PBEsol gives AlNbTiC in P3̄m1, No. 164 a volume per atom of 14.1 Å³ per atom.
MACE-MPA-0 (machine-learned potential) predicts that MnNiSi in Pnma has a volume per atom of 12.0 Å³ per atom.
LDA predicts that Ta₂Nb₂AsBi₃ in C2, No. 5 (under biaxial strain of +2% in the (001) plane) has a volume per atom of 21.4 Å³ per atom.
PBE gives AlNi₄CuSe₈ in F4̄3m, No. 216 a volume per atom of 19.2 Å³ per atom.
PET-OMat-S (machine-learned potential) gives TlMo₃Te₃ in P6₃/m, No. 176 (+1.5% axial strain in the [112̄0] direction) a volume per atom of 27.2 Å³ per atom. As measured, unstrained TlMo3Te3 (P63/m) has a volume of 25.20 Å³/atom (diffraction).
PET-MAD-S 1.6 (machine-learned potential) gives WMoO6 in P4mm a volume per atom of 14.1 Å³ per atom.
PET-MAD-S 1.6 (machine-learned potential) gives Ga₅AsSb₄ in R3m, No. 160 a volume per atom of 27.7 Å³ per atom.
r2SCAN predicts that NaAuBr2 in R-3m (at 1 GPa) has a volume per atom of 24.4 Å³ per atom.
PET-OMat-S (machine-learned potential) predicts that Ti₂MoHfO₈ in P422, No. 89 has a volume per atom of 10.4 Å³ per atom.
PBE+U predicts that Ni₈Gd₂P in Amm2, No. 38 has a volume per atom of 14.0 Å³ per atom.
PBE+D3(BJ) predicts that PtHfS₄ in P2/m, No. 10 has a volume per atom of 19.7 Å³ per atom.
MACE-MPA-0 (machine-learned potential) predicts that chalcopyrite copper aluminium disulphide (+4.5% axial strain in the [100] direction) has a volume per atom of 19.0 Å³ per atom. Measurements on unstrained CuAlS2 (I-42d) find a volume of 18.38 Å³/atom (diffraction).